L12 TaIr₃ (Pm3̄m), at 2 gigapascals
functional: r²SCAN
lattice parameter along the a axis: 3.891 angstrom
calculated density: 21.36 g/cm³
⟨d_NN⟩: 2.751 angstrom
experiment: TaIr3 (Pm-3m) at ambient pressure: a = 3.889 Å (diffraction), density 20.6 g/cm³ (approximate)

barium strontium lutetium oxide Ba₂SrLu₄O₉ (R3)
functional: MACE-MPA-0 (machine-learned potential)
formation enthalpy: -3.44 eV atom⁻¹

Ga3BP4 (P-4m2)
functional: vdW-DF
hole effective mass (harmonic mean over directions): 0.248 m₀

lead silver sulfide PbAg₂S₂ (P3̄m1)
functional: HSE06
formation enthalpy: -0.28 eV atom⁻¹

anti-CdCl2-type diyttrium carbide
functional: PET-OMAD-S (machine-learned potential)
formation enthalpy: -0.33 eV atom⁻¹

Ga₂Se₂S (Cm)
functional: HSE06
mean bond length at the S site for 2-fold coordination: 2.330 angstrom
mean bond length at the Se site for 2-fold coordination: 2.390 angstrom

lead cadmium telluride PbCd₅Te₆ (R3)
functional: r²SCAN
average volume per atom: 37.1 Å3/atom

gamma-indium monoselenide
functional: LDA
theoretical smallest direct gap: 0.173 eV
experiment: smallest direct gap 1.35 eV (rhombohedral)

copper aluminum fluoride CuAlF₅ (Immm)
functional: r²SCAN
max. atomic spin moment m_s: 0.817 Bohr magnetons

Cd₃HgSTe₃ (P3m1)
functional: PET-OMat-S+D3(BJ) (machine-learned potential)
softest optical mode frequency at q = 0 (negative if unstable): 17.52 cm-1

magnesium zinc rhodium nitride MgZnRh₂N₂ (P4/mmm)
functional: HSE06
compression modulus: 164 GPa

indium tantalum selenide InTaSe₄ (P2/c)
functional: rev-vdW-DF2
theoretical energy gap: 0.00 eV